When MnVF₆ (manganese vanadium fluoride) (R3̄, No. 148) is calculated with r2SCANh, the theoretical energy gap is 1.69 eV.
When O3-LiFeO₂ is calculated with hybrid DFT (HSE06), the theoretical energy gap is 2.59 eV.
We ran r2SCAN+rVV10 on CuAl₂Cl₇ (copper aluminum chloride) (C2, No. 5) and found that its theoretical energy gap is 3.29 eV.
We ran r2SCAN+rVV10 on AcTeF (P6̄m2, No. 187) and found that its theoretical energy gap is 1.42 eV.
When Sr[B(OH)₄]₂ (P4/nnc, No. 126) is calculated with r2SCAN+rVV10, the theoretical energy gap is 4.64 eV.
When LuBiSe3 (R3m) is calculated with hybrid DFT (HSE06), the theoretical energy gap is 1.55 eV.
We ran hybrid DFT (HSE06) on NaLiTeO₄ (P2/c, No. 13) and found that its theoretical energy gap is 3.93 eV.
We ran hybrid DFT (HSE06) on LiCaAs (Pnma) and found that its theoretical energy gap is 1.69 eV.
When SmScSb (samarium scandium antimonide) (I4/mmm, No. 139) is calculated with DFT (r2SCAN) (remark: 4f levels left out), the theoretical energy gap is 0.00 eV.
When Rb(ClO₄)He (F4̄3m, No. 216) is calculated with hybrid DFT (HSE06), the theoretical energy gap is 8.12 eV.
When NaNbO₃ (sodium niobium oxide) (R3̄c, No. 167) is calculated with DFT-PBE, the theoretical energy gap is 2.00 eV. In experiments on NaNbO3 (orthorhombic perovskite, Pbcm), the band gap is 3.45 eV.
When TlBiSe₂ (thallium bismuth selenide) (R3̄m, No. 166) is calculated with r2SCAN+rVV10, the theoretical energy gap is 0.33 eV.
When Na₄LiFeF₈ (sodium lithium iron fluoride) (Cmmm, No. 65) is calculated with r2SCAN+U, the theoretical energy gap is 3.77 eV.
When TlMoCl6 (Cm) is calculated with hybrid DFT (HSE06), the theoretical energy gap is 1.29 eV.
We ran hybrid DFT (HSE06) on MgAlPS (Pca2₁, No. 29) and found that its theoretical energy gap is 3.60 eV.
We ran r2SCAN+U on KTiF4 (Cmcm) and found that its theoretical energy gap is 2.18 eV.
When Fe₃GaSe₆ (iron gallium selenide) (P6₃, No. 173) is calculated with DFT (r2SCAN), the theoretical energy gap is 0.43 eV.
We ran hybrid DFT (HSE06) on Rb₃BiCl₆ (rubidium bismuth chloride) (Fm3̄m, No. 225) and found that its theoretical energy gap is 4.93 eV.
When Sr₂TiSnO₆ (strontium titanium tin oxide) (I4/m, No. 87) is calculated with r2SCANh, the theoretical energy gap is 4.56 eV.
We ran hybrid DFT (HSE06) on Be₅Cl₆F₄ (I4̄, No. 82) and found that its theoretical energy gap is 7.77 eV.
We ran DFT (r2SCAN) on CsCr₅Te₂Se₆ (C2/m, No. 12) and found that its theoretical energy gap is 0.26 eV.
When rhombohedral LaWN₃ is calculated with HSE06 with spin-orbit coupling, the theoretical energy gap is 1.98 eV. In the lab, LaWN3 (R3c) shows a band gap of 1.2 eV (powder).
We ran hybrid DFT (HSE06) on MgAl2O4 (R3m) and found that its theoretical energy gap is 6.53 eV.
We ran hybrid DFT (HSE06) on Ra₂AcTaO₆ (radium actinium tantalum oxide) (C2/m, No. 12) and found that its theoretical energy gap is 5.00 eV.
When K₂NiPtF₆ (potassium nickel platinum fluoride) (Fm3̄m, No. 225) is calculated with DFT-PBE, the theoretical energy gap is 0.71 eV.
We ran hybrid DFT (HSE06) on Rb₄ZnBi₂ intermetallic (C222₁, No. 20) and found that its theoretical energy gap is 0.91 eV.
When ZrTa2B4 (Immm) is calculated with DFT-PBE, the theoretical energy gap is 0.00 eV.
When FeCoNiP (iron cobalt nickel phosphide) (I4̄, No. 82) is calculated with DFT (r2SCAN), the theoretical energy gap is 0.00 eV.
We ran hybrid DFT (HSE06) on NbOCl3 (P-421m) and found that its theoretical energy gap is 4.07 eV.
When SeCl₄ (I4̄3m, No. 217) is calculated with r2SCAN+D4, the theoretical energy gap is 3.23 eV.
When Tl₂Pt₃Se₄ (thallium platinum selenide) (Immm, No. 71) is calculated with hybrid DFT (HSE06), the theoretical energy gap is 0.65 eV.
We ran hybrid DFT (HSE06) on LiNdSe₂ (lithium neodymium selenide) (P3m1, No. 156) (remark: 4f levels left out) and found that its theoretical energy gap is 2.82 eV.